With WC, we obtain for LuY<sub>2</sub>B<sub>6</sub> (R-3m) a density of states N(E) averaged over approximately E<sub>F</sub> ± 0.4 eV of 0.315 states/eV per atom.
With AM05, we obtain for AuCuSc<sub>2</sub> (P4/mmm) a density of states N(E) averaged over approximately E<sub>F</sub> ± 0.4 eV of 0.806 states/eV per atom.
With DFT (LDA), we obtain for HgY (Pm-3m) a density of states N(E) averaged over approximately E<sub>F</sub> ± 0.4 eV of 0.970 states/eV per atom.
Calculations on MgLi (P4/mmm) (1 + 1 superlattice) with RPBE yield a density of states N(E) averaged over approximately E<sub>F</sub> ± 0.4 eV of 0.414 states/eV per atom, a direction-averaged Drude plasma frequency of 6.961 eV, a Drude plasma frequency for light polarized in the basal plane of 6.947 eV, an ω<sub>p</sub> ∥ c of 6.988 eV, a mean ρ<sub>0</sub> × λ over crystal directions of 10.01 10⁻¹⁶ Ω m² and an ab-plane ρ × λ of 10.08 10⁻¹⁶ Ω m².
Calculations on 9R lithium (R-3m) with DFT-PBEsol yield a density of states N(E) averaged over approximately E<sub>F</sub> ± 0.4 eV of 0.472 states/eV per atom, a Hill-averaged shear modulus G<sub>H</sub> of 4.99 GPa, a VRH Young's modulus of 13.34 GPa, a total energy with respect to the body-centered cubic phase of -1.18 meV per atom, a ν<sub>H</sub> of 0.338 and a longitudinal wave velocity of the polycrystalline aggregate of 5.952 km/s. In the lab, Li (Im-3m) shows a longitudinal speed of sound of 6030 m/s. In the lab, Li (bcc, Im-3m) shows a shear modulus of 4.24 GPa (298 K), a Young's modulus of 11.5 GPa and a Poisson's ratio of 0.36 (298 K).
With DFT (LDA), we obtain for FeHfSi (Pnma) a density of states N(E) averaged over approximately E<sub>F</sub> ± 0.4 eV of 0.539 states/eV per atom.
With DFT-PBE, we obtain for rock-salt TaC (Fm-3m) a density of states N(E) averaged over approximately E<sub>F</sub> ± 0.4 eV of 0.320 states/eV per atom, a direction-averaged Drude plasma frequency of 8.156 eV and a mean ρ<sub>0</sub> × λ over crystal directions of 7.073 10⁻¹⁶ Ω m². In the lab, TaC (Fm-3m) shows a plasma energy of 7.9 eV (fit to optical phase data).
Calculations on AlB2-type TiB2 (P6/mmm) with DFT-PBEsol yield a density of states N(E) averaged over approximately E<sub>F</sub> ± 0.4 eV of 0.131 states/eV per atom, a Hill-averaged shear modulus G<sub>H</sub> of 271.4 GPa, a VRH Young's modulus of 607.2 GPa, an elastic modulus C<sub>11</sub> of 679.0 GPa, an elastic modulus C<sub>12</sub> of 71.09 GPa and an elastic modulus C<sub>13</sub> of 108.1 GPa. Experiment gives it a shear modulus of 259 GPa (polycrystal, dynamic resonance), a Young's modulus of 550 GPa (ceramic, sintered), a C11 of 654.4 GPa (single crystal, 300 K), a C12 of 49 GPa (by resonant ultrasound spectroscopy, on a single crystal) and a C13 of 95.25 GPa (single crystal, 300 K).
With DFT (LDA), we obtain for ZnLa (R-3m) a density of states N(E) averaged over approximately E<sub>F</sub> ± 0.4 eV of 0.990 states/eV per atom.
With DFT-PBE, we obtain for GaAlAu (F-43m) a density of states N(E) averaged over approximately E<sub>F</sub> ± 0.4 eV of 0.307 states/eV per atom and a formation energy referenced to the Fm-3m phases of AuGa<sub>2</sub> and AuAl<sub>2</sub> of 16.44 meV per atom.
Calculations on InSn3 (I4/mmm) with r²SCAN+rVV10 (remark: doubtful: the k-mesh, or the interpolation on it, may be too coarse) yield a density of states N(E) averaged over approximately E<sub>F</sub> ± 0.4 eV of 0.450 states/eV per atom.
Calculations on B2 RuTi (Pm-3m) with RPBE yield a density of states N(E) averaged over approximately E<sub>F</sub> ± 0.4 eV of 0.296 states/eV per atom.
With DFT-PBE, we obtain for NbHfC<sub>2</sub> (P4/mmm) (remark: doubtful) a density of states N(E) averaged over approximately E<sub>F</sub> ± 0.4 eV of 0.296 states/eV per atom.
With BLYP, we obtain for fcc iridium (Fm-3m) a density of states N(E) averaged over approximately E<sub>F</sub> ± 0.4 eV of 1.115 states/eV per atom.
Calculations on Al<sub>6</sub>TiTa (Cmmm) with DFT (LDA) yield a density of states N(E) averaged over approximately E<sub>F</sub> ± 0.4 eV of 0.312 states/eV per atom, a Hill-averaged shear modulus G<sub>H</sub> of 106.7 GPa, a VRH Young's modulus of 252.1 GPa, an ω<sub>max</sub>(Γ) of the simulation cell of 391.3 cm^-1, a ν<sub>H</sub> of 0.181 and a longitudinal wave velocity of the polycrystalline aggregate of 7.170 km/s.
With DFT-PBEsol, we obtain for PtAg<sub>3</sub> (Pm-3m) a density of states N(E) averaged over approximately E<sub>F</sub> ± 0.4 eV of 0.327 states/eV per atom, a Hill-averaged shear modulus G<sub>H</sub> of 40.63 GPa, a VRH Young's modulus of 112.0 GPa, an ω<sub>max</sub>(Γ) of the simulation cell of 187.9 cm^-1, a mixing enthalpy (reference states: Pt and Ag, both in space group Fm-3m) of 13.96 meV per atom and a ν<sub>H</sub> of 0.378.
With RPBE, we obtain for ZrHfC<sub>2</sub> (P4/mmm) (1 + 1 superlattice) a density of states N(E) averaged over approximately E<sub>F</sub> ± 0.4 eV of 0.154 states/eV per atom, a direction-averaged Drude plasma frequency of 3.140 eV, a Drude plasma frequency for light polarized in the basal plane of 3.114 eV, an ω<sub>p</sub> ∥ c of 3.191 eV, a mean ρ<sub>0</sub> × λ over crystal directions of 31.82 10⁻¹⁶ Ω m² and an ab-plane ρ × λ of 33.08 10⁻¹⁶ Ω m².
With DFT-r2SCAN, we obtain for LaSr<sub>3</sub> (Pm-3m) a density of states N(E) averaged over approximately E<sub>F</sub> ± 0.4 eV of 1.804 states/eV per atom.
With DFT-PBE, we obtain for pyrite-type palladium diantimonide a density of states N(E) averaged over approximately E<sub>F</sub> ± 0.4 eV of 0.372 states/eV per atom.
With DFT-PBEsol, we obtain for Al<sub>2</sub>PtNi (P4/mmm) a density of states N(E) averaged over approximately E<sub>F</sub> ± 0.4 eV of 0.426 states/eV per atom, a Hill-averaged shear modulus G<sub>H</sub> of 56.46 GPa, a VRH Young's modulus of 153.9 GPa, an ω<sub>max</sub>(Γ) of the simulation cell of 378.4 cm^-1, a ν<sub>H</sub> of 0.362 and a longitudinal wave velocity of the polycrystalline aggregate of 5.192 km/s.
Calculations on AlB2-type scandium diboride with DFT-PBE yield a density of states N(E) averaged over approximately E<sub>F</sub> ± 0.4 eV of 0.288 states/eV per atom.
Calculations on rock-salt TiC (Fm-3m) with DFT (LDA) yield a density of states N(E) averaged over approximately E<sub>F</sub> ± 0.4 eV of 0.162 states/eV per atom.
With DFT-PBEsol, we obtain for Ag (Fm-3m) (remark: doubtful: the k-mesh, or the interpolation on it, may be too coarse) a density of states N(E) averaged over approximately E<sub>F</sub> ± 0.4 eV of 0.301 states/eV per atom.
With DFT-PBEsol, we obtain for MoCr (Pm-3m) a density of states N(E) averaged over approximately E<sub>F</sub> ± 0.4 eV of 0.701 states/eV per atom, a Hill-averaged shear modulus G<sub>H</sub> of 119.4 GPa, a VRH Young's modulus of 313.4 GPa, an ω<sub>max</sub>(Γ) of the simulation cell of 267.4 cm^-1, a mixing enthalpy (reference states: Cr and Mo, both in space group Im-3m) of 62.29 meV per atom and a ν<sub>H</sub> of 0.312.